As₂CuO₆ in P1̄, No. 2, -1.6% uniaxial strain along [010] by HSE06+D3 -> volume 14.0 Å³/atom
Ga₁₀La₂Ni in I4/mmm, No. 139, +3% biaxial strain in the (100) plane by r2SCAN -> volume 19.5 Å³/atom
ZrV2N in Cmmm by r2SCAN -> volume 13.4 Å³/atom
KO₃Ru in Pm3̄m, No. 221 by PBEsol -> volume 11.5 Å³/atom
Na2GaBO4 in I-4 by HSE06 -> volume 10.7 Å³/atom
MgO₄Ti₂ in Cmcm, No. 63, -1.5% biaxial strain in the (001) plane by PBEsol -> volume 9.5 Å³/atom
COSe in R3m, No. 160 by rev-vdW-DF2 -> volume 22.9 Å³/atom
AsCuSe₄ in C2/c, No. 15 by PBEsol -> volume 24.4 Å³/atom
MoRu5 in Cmmm, at 1.5 GPa by PBEsol -> volume 13.6 Å³/atom
RbS₂Yb in P6₃/mmc, No. 194 by MACE-MPA-0 (machine-learned potential) (remark: doubtful: it relaxed to a cell whose proportions differ from the given one's by over 8%) -> volume 29.6 Å³/atom [measured: RbS2Yb (R-3m): volume 26.11 Å³/atom (293 K, diffraction)]
Hf₂MgPt₄Zn in R3̄m, No. 166 by MACE-MPA-0 (machine-learned potential) -> volume 16.9 Å³/atom
AgHf₃Mn₂ in P4/mmm, No. 123 by HSEsol -> volume 16.7 Å³/atom
C₂Hf₃NbSi₂ in P3m1, No. 156 by revTPSS -> volume 14.8 Å³/atom
In8Ga3 in C2/m by PET-OMAD-S (machine-learned potential) (remark: doubtful: it relaxed to a cell whose proportions differ from the given one's by over 8%) -> volume 23.6 Å³/atom
CoGa₄RuSc₃ in P6̄, No. 174, -1.6% biaxial strain in the (0001) plane by r2SCAN -> volume 16.1 Å³/atom
β-TaNO in P21/c, at 5 GPa by r2SCAN -> volume 10.5 Å³/atom [measured: TaNO (P21/c) at ambient pressure: volume 10.76 Å³/atom (diffraction)]